Simulation summary

1. trigonal Bi2S3 (P-3c1): r²SCAN+rVV10 cell volume per atom 27.3 Å³ per atom; vs measured: Bi2S3 (Pnma): volume 25.11 Å³/atom (diffraction)
2. orthorhombic ScSCl (Pmmn): hybrid DFT (HSE06) calculated minimum direct band gap 3.10 eV
3. monoclinic Sc3Cs2O2N2 (P2_1/m): r²SCAN+rVV10 density 2.97 g/cm^3, cohesive energy 5.57 eV atom⁻¹, electronic density of states at the Fermi level N(E_F) 0.20 per eV per atom
4. cubic Sn2La6C (Fm-3m): DFT (r2SCAN) modulus of rigidity 21 GPa, Young modulus 55 GPa
5. tetragonal BiOs2Hf3 (P4/mmm): DFT (r2SCAN) net magnetization 0.00 μB per atom
6. hexagonal Al3ScC3 (P6_3/mmc), (0001) slab: r²SCAN+rVV10 surface formation energy 2.81 J/m2
7. RbAg2AsS4 (P3121): r²SCAN+rVV10 calculated minimum direct band gap 1.50 eV
8. orthorhombic Cd2Sr3As2Se2 (Pnnm), neutral V_Se center, Se-rich limit: r²SCAN+rVV10 formation energy E_f 3.55 eV
9. chalcopyrite AgFeSe2 (I-42d): DFT (r2SCAN) maximum on-site magnetic moment 3.45 μ_B, magnetic polarization J 0.00 T, E(lowest non-FM order) − E(FM) -432 meV per magnetic atom
10. Lu17Al15O48 (P-1): DFT (r2SCAN) modulus of rigidity 121 GPa, Young modulus 306 GPa
11. tetragonal Bi6Sr13O4 (P4mm): DFT (r2SCAN) cell volume per atom 30.8 Å³ per atom
12. Ca8In2O11 (C2/m): DFT (r2SCAN) net magnetization 0.00 μB per atom
13. Mg47Zn6RuN36 (P-6): DFT (r2SCAN) net magnetization 0.00 μB per atom
14. tetragonal Pd2MgSb (I4/mmm): DFT (r2SCAN) bulk modulus 117 GPa
15. orthorhombic CdPbI4 (Pnma), (100) slab: r²SCAN+rVV10 ionization potential 6.51 eV
16. monoclinic Ca7Ag24LiF48 (Cm): hybrid DFT (HSE06) calculated E_g 0.44 eV